Simulation summary

HSE12s predicts that delafossite PdCoO2 (remark: without LO-TO splitting) has a highest zone-center phonon frequency of 790 cm-1. Experiment gives PdCoO2 (R-3m) a highest zone-centre phonon of 730 cm⁻¹ (delafossite, single crystal).
r²SCAN predicts that Zr4GaSi (space group I422) has a formation energy of -0.69 eV/atom.
HSE06 gives NbNiPt (space group C2/c) a volume of 14.3 Å³/atom.
PBEsol predicts that Ba2CrTaSO5 (space group I4mm) (remark: not the ground state) has a net magnetic moment of 0.30 μB/atom.